Simulation summary

## YRu₂GeSi (I4mm), biaxial ε∥ = +3%, (001) plane
DFT-PBEsol results
average volume per atom: 17.3 Å³/atom

## ordered Rb₀.₅Cs₂.₅P (P3m1)
DFT-r2SCAN results
average volume per atom: 45.4 Å³/atom

## KRb₂TlCl₆ (R3̄)
DFT (LDA) results
average volume per atom: 29.6 Å³/atom

## BaZnAsH (P4/nmm)
DFT-HSE06 results
average volume per atom: 21.4 Å³/atom

## InAl2Te3 (C2/m)
PET-OMAD-S+D3(BJ) (machine-learned potential) results
average volume per atom: 29.5 Å³/atom

## Ti5Ga (Cmmm)
DFT-PBEsol results
average volume per atom: 16.0 Å³/atom

## ordered Cs₃AuI₁.₅Br₀.₅ (C2)
DFT-PBEsol results
average volume per atom: 50.8 Å³/atom

## Fr₂CuAgTiTe₄ (C222)
r²SCAN+D3(BJ)-ATM results
average volume per atom: 34.8 Å³/atom

## ordered MgHf₀.₅Zr₁.₅In₃ (I4mm), at a pressure of 1.5 GPa
PET-OMAD-S (machine-learned potential) results
average volume per atom: 21.0 Å³/atom

## NiAs-type BaO, P63/mmc starting geometry
PBEsol+D3(BJ) results
average volume per atom: 19.4 Å³/atom

## SnVS₄ (R3m)
HSE06+D3(BJ) results
average volume per atom: 18.8 Å³/atom

## Zr₂CN (Pnnm)
GAM results
average volume per atom: 12.6 Å³/atom

## K₂HfF₄BrCl (Cm), at a pressure of 6 GPa
DFT-PBEsol results
average volume per atom: 17.4 Å³/atom

## ordered AlTa₀.₅Nb₀.₅O₄ (Imm2)
DFT-r2SCAN results
average volume per atom: 10.3 Å³/atom

## Y4Cu2LiAgC2 (I4/mmm)
BEEF-vdW results
average volume per atom: 19.3 Å³/atom

## rocksalt SnSe
DFT-PBEsol results
average volume per atom: 26.1 Å³/atom
expt.: volume = 27.27 Å³/atom (diffraction)

## LiNi₃ (Pm3̄m)
DFT-r2SCAN results
average volume per atom: 10.5 Å³/atom

## Li₃NbO₄ (I4/mmm), biaxial ε∥ = -1.5%, (110) plane
PET-OMat-S+D3(BJ) (machine-learned potential) results
average volume per atom: 8.7 Å³/atom
expt.: unstrained Li3NbO4 (C2/m): volume = 9.39 Å³/atom (20 K, diffraction)

## La₂Bi (I4/mmm)
PET-MAD-S 1.6 (machine-learned potential) results
average volume per atom: 34.0 Å³/atom

## YZn₂Al₃ (P6/mmm)
r²SCAN+SOC results
average volume per atom: 17.9 Å³/atom

## MgNbNi₂ (P4/mmm)
r²SCAN-L results
average volume per atom: 14.0 Å³/atom

## Hf₄NiZn (Cmmm)
HISS results
average volume per atom: 18.9 Å³/atom

## ZrNi6Al (P4/mmm), at 8 GPa
r²SCAN+SOC results
average volume per atom: 11.4 Å³/atom

## LuBrI₂ (P2₁/m)
rev-vdW-DF2 results
average volume per atom: 36.8 Å³/atom